{"formula": "PdCuSn₄", "sg": "Fmmm", "case": "silver atom occupying a copper lattice site, 1 out of 4", "xc": "PET-MAD-S 1.6 (machine-learned potential)", "substitutional energy [eV]": -0.17}
{"formula": "Ba₂TeH₂", "sg": "I4/mmm", "case": "(101) surface, 12.4 Å thick layer", "xc": "LDA", "conduction band minimum below the vacuum level [eV]": 1.39}
{"formula": "hcp Sn", "sg": "P63/mmc", "case": "(0001) surface, 5.3 Å film", "measured": "Sn (phase not stated): mean surface energy 0.685 J/m² (at high temperature, zero creep)", "xc": "PET-MAD-S 1.6 (machine-learned potential)", "surface energy [J m⁻²]": 0.23}
{"formula": "Sn₂GeSi", "sg": "P6₃mc", "case": "neutral germanium antisite on the silicon site, periodic cell with 32 atoms", "xc": "LDA", "near-Fermi-level density of states (DOS, window half-width ≈ 0.4 eV) [states/eV per atom]": 0.232}
{"formula": "Zr₄IrGa", "sg": "I422", "case": "(100) surface, 16.5 Å thick layer", "xc": "r²SCAN-L", "remark": "doubtful: it includes the strain energy of another functional's geometry", "surface energy [J m⁻²]": 1.92}
{"formula": "Fe₃As", "sg": "Pm3̄n", "case": "silicon atom occupying an arsenic lattice site, 1 out of 8", "xc": "GGA-PBEsol", "cell length a [angstrom]": 4.527, "average of the 12 shortest interatomic distances from the doping site [angstrom]": 2.494, "relative change in mean atomic volume [%]": -0.857}
{"formula": "TiPt₆In", "sg": "P4/mmm", "xc": "GGA-PBEsol", "near-Fermi-level density of states (DOS, window half-width ≈ 0.4 eV) [states/eV per atom]": 0.485}
{"formula": "EuMn2As2", "sg": "P-3m1", "case": "neutral Eu vacancy, 30-atom cell, from the pure elements", "xc": "HSE", "remark": "doubtful: it includes the strain energy of another functional's geometry", "E_form [eV]": 3.72}
{"formula": "Y₈FeSb₃Te₂Se₂", "sg": "C2/m", "xc": "GGA-PBEsol", "formation enthalpy [eV/atom]": -1.19}
{"formula": "ScPdGa", "sg": "Pnma", "measured": "a = 6.281, b = 4.358, c = 7.552 Å (X-ray diffraction, on the paper's own axes)", "xc": "r²SCAN", "cell length a [angstrom]": 6.265, "length of lattice vector b [angstrom]": 4.375, "lattice constant c [angstrom]": 7.542, "ρ_calc [g cm⁻³]": 7.104, "nearest-neighbor distance averaged over all atoms [angstrom]": 2.628, "shortest interatomic distance d_min [angstrom]": 2.534}
{"formula": "Ta₅W₅Mo₂", "sg": "C2/m", "case": "neutral tantalum vacancy (next to 2 Mo, 6 Ta and 6 W), 36-atom host supercell, chemical potentials taken from the elemental phases", "xc": "GGA-PBEsol", "E_form [eV]": 4.42}
{"formula": "Ga₄Te₂SeS", "case": "neutral gallium vacancy (site 7 of 8) in a sheet, periodic cell with 32 atoms", "xc": "TM", "remark": "doubtful", "vacuum work function [eV]": 5.51}
{"formula": "Ir₂Pt", "sg": "I4/mmm", "case": "gallium atom occupying a platinum lattice site, 1 out of 9", "xc": "HSE", "remark": "doubtful: it includes the strain energy of another functional's geometry", "substitutional energy [eV]": -1.46}
{"formula": "CoSb₂O₆", "sg": "P3̄1m", "case": "(112̄0) surface, 10.4 Å thick layer", "xc": "GGA-PBEsol", "remark": "not the ground state", "surface energy [J m⁻²]": 1.23}
{"formula": "In₃AsSSe₂", "sg": "Pmn2₁", "xc": "HSE", "theoretical largest gap near EF [eV]": 1.059, "theoretical gap between the highest occupied and lowest unoccupied levels [eV]": 1.059}
{"formula": "CuTa₂O₆", "sg": "P1̄", "measured": "CuTa2O6 (phase not stated): band gap 2.4 eV", "xc": "HSE", "remark": "doubtful: the cells may differ in a second way, such as a distortion that only some of them made, so their differences needn't come from the stated change", "theoretical Eg [eV]": 3.45}
{"formula": "In₂Se", "sg": "P6₃/mmc", "case": "(0001) surface, 5.6 Å thick layer", "xc": "HSEsol+SOC", "remark": "doubtful: it includes the strain energy of another functional's geometry", "surface energy [J m⁻²]": 0.25}
{"formula": "Ca2Rh3P", "sg": "R-3m", "case": "neutral P vacancy, 24-atom cell", "xc": "HSE12s", "near-Fermi-level density of states (DOS, window half-width ≈ 0.4 eV) [states/eV per atom]": 0.350}
{"formula": "Ti₂ZnO", "sg": "Cmcm", "case": "(110) surface, 8.7 Å thick layer", "xc": "vdW-DF3-opt2", "near-Fermi-level density of states (DOS, window half-width ≈ 0.2 eV) [states/eV per atom]": 0.696}
{"formula": "NbMoGe₄", "sg": "C2/m", "xc": "SCAN+rVV10", "near-Fermi-level density of states (DOS, window half-width ≈ 0.2 eV) [states/eV per atom]": 0.298}
{"formula": "Ge7C5", "sg": "Cm", "case": "Al substituting for Ge (site 5 of 7), 1 in 21", "xc": "GGA-PBEsol", "substitutional energy [eV]": -0.67}
{"formula": "GaAlN₂", "sg": "Pca2₁", "case": "(100) surface, 13.6 Å thick layer", "xc": "r²SCAN", "nearest-neighbor distance averaged over all atoms [angstrom]": 1.860, "slab thickness between the outermost nuclei [angstrom]": 11.74, "shortest interatomic distance d_min [angstrom]": 1.761}
{"formula": "Hf₃RhPd₂Al₃", "case": "(101̄0)-oriented film, thickness ≈ 12 Å, indices referred to the ordered cell, Ag substituted for the outermost Pd", "xc": "HSE", "near-Fermi-level density of states (DOS, window half-width ≈ 0.2 eV) [states/eV per atom]": 0.464}
{"formula": "Sr₂HgO₂Br₂", "sg": "C2/m", "xc": "DD-RSH-CAM", "theoretical largest gap near EF [eV]": 5.834, "theoretical gap between the highest occupied and lowest unoccupied levels [eV]": 5.834}